Calculated properties

MgBe$_{4}$SSe$_{4}$ [Imm2, #44], antimony-for-sulfur substitution, 1 in 5 by r²SCAN+D3(BJ) => total spin magnetic moment of the cell 1 Bohr magnetons, highest spin moment of any atom 0.295 Bohr magnetons
demicheleite-(I) (bismuth sulfoiodide), (010) surface plane, 6.3 Å film by MACE-MPA-0 (machine-learned potential) => γ$_{surf}$ 0.33 J m-2
ordered Zr$_{0.5}$Hf$_{0.5}$SSe [P-3m1, #164], arsenic-for-sulfur substitution, 1 in 8 by PBE+D3(BJ) => lattice parameter along the a axis 3.672 Å, unit-cell parameter c 11.71 Å, doped-site bond distance d$_{avg}$, averaged over the 3 nearest neighbours 2.689 Å, relative change in volume per atom -0.942 %
GaAl$_{2}$N$_{3}$ [P3m1, #156], arsenic-for-nitrogen substitution (next to 4 Al), 1 in 12 by HSE06@PBE => calculated widest band gap in the vicinity of the Fermi level 1.655 eV, calculated occupied-unoccupied gap 1.655 eV [measured: GaAl2N3 (alloy, P63mc): band gap 4.87 eV (film, optical transmittance and reflectance)]
La$_{3}$Au$_{4}$Sn$_{4}$ [Immm, #71] by PBEsol => enthalpy of formation -0.78 eV atom⁻¹
chalcopyrite cadmium tin arsenide [I-42d, #122] by HSE06 => calculated occupied-unoccupied gap 0.196 eV
(110) SrCaPCl surface [P4/mmm, #123], 9.1 Å film by PBEsol => CBM depth below vacuum 2.71 eV
WSSe [R3m], sheet, 2 layers by PBE+D3(BJ) (remark: doubtful) => ionization energy 5.63 eV
TiTaNbC$_{3}$ [P3m1, #156], zirconium-for-titanium substitution, 1 in 4 by PBE => lattice parameter along the a axis 3.160 Å, unit-cell parameter c 7.737 Å, doped-site bond distance d$_{avg}$, averaged over the 6 nearest neighbours 2.272 Å, relative change in volume per atom 2.157 %
Sc$_{2}$In$_{3}$GaN$_{6}$ [P4mm, #99], cadmium-for-scandium substitution (site 1 of 2), 1 in 8 by PBE => energy of substitution 5.69 eV
SrAl2Si2 [P-3m1], (10-11) surface, 6.5 Å film by r2SCAN => ionization energy 3.59 eV
GaAlS$_{3}$ [C2/m, #12], neutral sulfur monovacancy (next to 3 Al and 1 Ga), 30-atom cell, from the pure elements by PBEsol+D3 (remark: doubtful: it includes the strain energy of another functional's geometry) => formation enthalpy 3.09 eV